Ni2Ag2Cu3Al3 (Cm), pressure: 6 GPa by DFT (LDA) => theoretical band gap 0.0 eV
LaScOSe2 (P4/nmm) by hybrid DFT (HSE06) => theoretical band gap 0.9 eV
La8IrRuZn6 (Cmmm) by vdW-DF-cx => theoretical band gap 0.0 eV
Sn3CoNi12 (P4/mmm) by optPBE-vdW => theoretical band gap 0.0 eV
Pd4PtTe (C2/m) by AM05 => theoretical band gap 0.0 eV
Ru2CoAgAl6 (Amm2), pressure: 5 GPa by hybrid DFT (HSE06) => theoretical band gap 0.0 eV
Kr (Im-3m) by DD-RSH-CAM => theoretical band gap 12.6 eV [measured: Kr (Fm-3m): band gap = 11.6 eV (exciton series limit in absorption and reflection)]
W2RhNi8 (C2/m) by hybrid DFT (HSE06) => theoretical band gap 0.0 eV
Sr3LaRuZnO8 (Amm2), (100) biaxial strain, ε = +0.8% by DFT (r2SCAN) => theoretical band gap 1.2 eV
ordered GaP0.6As0.4 (C2), +1.12% shear deformation between [010] and [001] by hybrid DFT (HSE06) => theoretical band gap 2.1 eV [measured: unstrained GaP0.6As0.4 (alloy, F-43m): band gap = 2.1 eV (300 K)]
V5RhCd2 (P-4m2) by DFT-PBEsol => theoretical band gap 0.0 eV
Mn5Co6Si (Immm), +1.5% biaxial strain in the (001) plane by DFT-PBEsol => theoretical band gap 0.0 eV
Nb2Ir2GaBi (I-42d) by hybrid DFT (HSE06) => theoretical band gap 1.1 eV
Hf2TaSe4Te2 (C2/m), +1.5% shear deformation between [010] and [001] by HSE06+D3(BJ) => theoretical band gap 0.0 eV
TiCo2P2 (I4/mmm) by hybrid DFT (HSE06) => theoretical band gap 0.0 eV
Al5N3PAs (C222) by hybrid DFT (HSE06) => theoretical band gap 0.9 eV
CS2 (Cmce) by LAK => theoretical band gap 3.2 eV
HfSnPtSe6 (R3), pressure: 3 GPa by HSE06+D3 => theoretical band gap 1.0 eV
ScSb3Se4Te2 (Cm), [010] axis strained uniaxially by -2% by HSE06+D3 => theoretical band gap 1.0 eV
In3BP4 (Amm2), at the lattice parameters of Ga3BP4 by HSEsol => theoretical band gap 0.7 eV
C6H10Cl4N4Pt (P-1), pressure: 1.5 GPa by DFT (LDA) => theoretical band gap 2.1 eV
IrNiP (P4/nmm) by HSEsol => theoretical band gap 0.0 eV
CdI2-type SnSe2, +1.5% (10-10) biaxial strain, out-of-plane dimension fixed by N12-SX => theoretical band gap 1.4 eV [measured: unstrained SnSe2 (P-3m1): band gap = 1.0 eV]
MgHF (Pmn21) by DD-r2SCANH => theoretical band gap 8.0 eV